Computed values

BaNiO2 (space group Cmcm, no. 63) | WC | computed minimum direct energy gap 0.346 eV
BeCd3Se2Te2 (space group Pmm2, no. 25) | TASK | computed minimum direct energy gap 2.014 eV
K5AuAs2 (space group R-3m, no. 166) | PBEsol | computed minimum direct energy gap 0.981 eV
Mg2Si2SbPAs2 (space group P1, no. 1) | r2SCANh | computed minimum direct energy gap 1.614 eV
AuScSe2 (space group P3m1, no. 156) | PBEsol+U | computed minimum direct energy gap 0.743 eV
orthorhombic calcium titanate (space group Pnma, no. 62) | HSE06 | computed minimum direct energy gap 3.952 eV | Hill shear modulus 116.2 GPa | VRH Young's modulus 290.6 GPa | Poisson's ratio (Hill) 0.251 | longitudinal sound speed in the polycrystalline material 9.252 km s⁻¹ | polycrystalline transverse sound velocity 5.338 km s⁻¹ [observed: smallest direct gap = 3.5 eV (orthorhombic perovskite, Gamma-Gamma, approximate), shear modulus = 106 GPa (ultrasonic interferometry), Poisson's ratio = 0.25 (perovskite), longitudinal speed of sound = 8.84 km/s (perovskite, isotropic aggregate value), transverse speed of sound = 5.07 km/s (orthorhombic, polycrystal)]
ZnGaNO (space group Pca21, no. 29), +1.5% [100] uniaxial strain | HSE06 | computed minimum direct energy gap 2.620 eV
calcium oxide, uniaxial ε_[110] = +2.4%, ε⊥ = 0 | HSE06 | computed minimum direct energy gap 5.666 eV | energy relative to the unstrained structure 5.272 meV atom⁻¹ | uniaxial tensile stress (negative in compression) 4.982 GPa [observed: unstrained CaO (Fm-3m): smallest direct gap = 7.08 eV (assigned to Γ though others put the least direct gap at X, at an unstated temperature)]
C2N2Te2Se (space group Pnma, no. 62), external pressure of 1 GPa | HSE06+D3(BJ) | computed minimum direct energy gap 1.914 eV | hole eff. mass (directional harmonic avg.) 0.667 m_0
AuO2F (space group C2221, no. 20) | HSEsol | computed minimum direct energy gap 2.160 eV
AlF2Br (space group C2/m) | TPSSh | computed minimum direct energy gap 5.702 eV
C20H8Br2Mn2O8S2 (space group P-1, no. 2) | HSE06 | computed minimum direct energy gap 3.166 eV